* AlCoU in P$\bar{6}$2m, no. 189: GGA-PBEsol volume 15.9 Å³/atom
* Cu$_4$S$_6$SeSi$_2$TeZn$_2$ in Pm, no. 6: GGA-PBEsol volume 19.0 Å³/atom
* LiO$_3$Ru in Pnma, no. 62: r²SCAN volume 9.4 Å³/atom
* Co$_4$Ni$_2$TiW in Pmm2, no. 25: GGA-PBEsol volume 11.2 Å³/atom
* CPd$_3$ in R$\bar{3}$c, no. 167: r²SCAN volume 13.2 Å³/atom
* Cu$_4$GeS$_8$SiZn$_2$ in Amm2, no. 38: HSE volume 18.5 Å³/atom
* BaEu3H4Cl4 in I4mm: GGA-PBEsol volume 18.7 Å³/atom
* AgAuBa$_4$F$_2$O$_4$ in C2/m, no. 12: r²SCAN volume 22.5 Å³/atom
* Al$_2$Sc$_3$Zn$_4$ in C2/m, no. 12: PET-OMat-S (machine-learned potential) volume 18.0 Å³/atom
* Sc2InAl2N5 in Imm2: MACE-MPA-0 (machine-learned potential) volume 10.6 Å³/atom
* In$_5$PtY$_3$ in P$\bar{6}$2m, no. 189: GGA-PBEsol volume 23.3 Å³/atom
* Ge$_4$Nb$_4$TaZr in P4/m, no. 83: r²SCAN volume 17.0 Å³/atom
* RhRu$_4$Ti$_5$ in P4/mmm, no. 123: PET-OMAD-S (machine-learned potential) volume 14.2 Å³/atom
* Sr2Sb2O4BrCl in Pm: MACE-MPA-0 (machine-learned potential) volume 22.3 Å³/atom
* hexagonal gadolinium oxysulfide: MACE-MPA-0 (machine-learned potential) volume 17.3 Å³/atom [experiment: volume = 17.12 Å³/atom (diffraction)]
* Ca$_2$MgS$_2$Te in Immm, no. 71: GGA-PBEsol volume 23.5 Å³/atom